* BaSrAu<sub>2</sub>O<sub>8</sub> [P1, #1]: GW (G0W0@r2SCAN) computed smallest valence-to-conduction band gap at the same k-point 2.253 eV
* Fe<sub>2</sub>Co<sub>3</sub>Pt<sub>4</sub> [C2/m, #12]: PBEsol volume 12.9 Å3/atom
* Pb2NbIrO6 [Fm-3m, No. 225]: LDA (VWN) computed band gap 0.53 eV
* Ag<sub>6</sub>Pd [R-3, #148]: GFN1-xTB (tight binding) volume 18.5 Å3/atom
* Cd<sub>5</sub>Cu [Cmmm, #65], under 4 GPa pressure: SevenNet-0 (machine-learned potential) volume 19.0 Å3/atom
* cubic perovskite strontium ferrate(IV), 120° magnetic spiral: HSE06 magnetization M 0.00 μ_B/atom [measured: SrFeO3 (Pm-3m): saturation moment per atom = 0.7 μB (in a saturating field, 4 K, pulsed-field magnetization along [111])]
* Nb<sub>10</sub>FeCo [I4/mmm, #139]: PBEsol volume 16.2 Å3/atom
* AuCu<sub>3</sub> [I4/mmm, #139], +1.5% strain applied along the [001] axis: PET-OMat-S (machine-learned potential) volume 13.4 Å3/atom [measured: unstrained AuCu3 (Pm-3m): volume = 13.08 Å³/atom (diffraction)]
* Gd<sub>4</sub>PtHg<sub>2</sub>Ga [Pmmm, #47], -1.5% strain applied along the [010] axis: r²SCAN DOS near E<sub>F</sub> (about ±0.2 eV) 0.740 states/eV per atom, spin polarization near the Fermi level 22.00 %, largest atomic spin magnetic moment 7.217 μB, strain energy 0.517 meV per atom, σ<sub>uniaxial</sub> (tensile > 0) -0.528 GPa
* V<sub>4</sub>WC<sub>4</sub>O [R-3m, #166]: PBEsol lowest zone-center optical phonon frequency (negative if imaginary) 92.04 cm^-1
* Sr2LaTaO6 [R-3]: HSE06 volume 15.2 Å3/atom
* Ir<sub>3</sub>Te<sub>2</sub> [R32, #155]: LDA volume 19.6 Å3/atom
* FeMoS4Cl [P4/nmm]: rVV10 theoretical density 3.019 g/cm³, mean nearest-neighbour distance 2.205 angstrom, a 7.901 angstrom, lattice parameter c 5.560 angstrom, mean distance between the sulfur site and the 2 closest atoms 2.285 angstrom
* Cd<sub>4</sub>S<sub>2</sub>SeTe [P3m1, #156], -3% strain applied along the [0001] axis: PBE0 computed smallest valence-to-conduction band gap at the same k-point 1.510 eV
* Ti<sub>3</sub>Sn<sub>2</sub>N<sub>5</sub> [C2/m, #12], (010) in-plane biaxial strain of -3%: r²SCAN DOS near E<sub>F</sub> (about ±0.2 eV) 0.417 states/eV per atom, strain energy 19.93 meV per atom, average of the two in-plane principal stresses (tension taken as positive) -9.169 GPa
* HfMo<sub>3</sub>C<sub>2</sub>N<sub>2</sub> [R-3m, #166]: r²SCAN formation enthalpy -0.34 eV atom⁻¹
* MgZn2O3 [P3m1]: r²SCAN formation enthalpy -2.07 eV atom⁻¹
* ScNiCr<sub>2</sub>O<sub>6</sub> [R3, #146]: PBEsol (remark: not the ground state) formation enthalpy -2.10 eV atom⁻¹
* YOs2GeP [I4mm]: MACE-MPA-0 (machine-learned potential) volume 16.9 Å3/atom
* ordered SnSe<sub>0.5</sub>Te<sub>0.5</sub> [Cm, #8]: r2SCAN+rVV10 computed band gap 0.47 eV
* beta-titanium: PET-OMat-S (machine-learned potential) (remark: doubtful: the cell is unstable against strain in DFT) B<sub>0</sub> 94 GPa [measured: bulk modulus = 89.6 GPa (β, adiabatic, just above the α-β transformation temperature)]
* Lu2CCl2 [R-3m], -2% uniaxial strain along [1-100]: r2SCAN+D3(BJ) strain energy 4.312 meV per atom, σ<sub>uniaxial</sub> (tensile > 0) -3.267 GPa
* Mg<sub>2</sub>BeCd<sub>3</sub>Te<sub>6</sub> [P3m1, #156]: LDA directionally averaged hole effective mass (harmonic mean) 0.253 m0
* Ca<sub>4</sub>Al<sub>2</sub>Ge<sub>2</sub>AsP [Pm, #6]: r²SCAN median energy of optical transitions 3.282 eV
* Mo2FeB2 [P4/mbm], +2.4% biaxial strain in the (110) plane, other dimensions held: PBEsol magnetization M 0.37 μ_B/atom
* LaSn2BiO6 [R-3], +1.5% uniaxial strain along [11-20], other dimensions held: r²SCAN electron band mass 0.80 m0
* Ca2HfMoO6 [Fm-3m]: PBEsol+SOC DOS near E<sub>F</sub> (about ±0.2 eV) 0.412 states/eV per atom
* CGeSi [P-3m1]: HSE06 DOS near E<sub>F</sub> (about ±0.2 eV) 0.103 states/eV per atom
* Li4Cu3 [I4/mmm]: PBEsol volume 13.6 Å3/atom
* Na<sub>2</sub>AgPd<sub>3</sub>Al<sub>4</sub> [P-4m2, #115]: PET-OMAD-S (machine-learned potential) (remark: doubtful: it relaxed to a cell whose proportions differ from the given one's by over 8%; without LO-TO splitting) highest Γ-point phonon frequency 323 cm^-1
* gallium(II) sulfide [P6<sub>3</sub>/mmc, #194], relaxed from the NiAs structure type: LDA (remark: doubtful) DOS near E<sub>F</sub> (about ±0.2 eV) 0.294 states/eV per atom
* PbGe<sub>3</sub>Te<sub>4</sub> [R3m, #160], under 2 GPa pressure: BEEF-vdW median energy of optical transitions 2.046 eV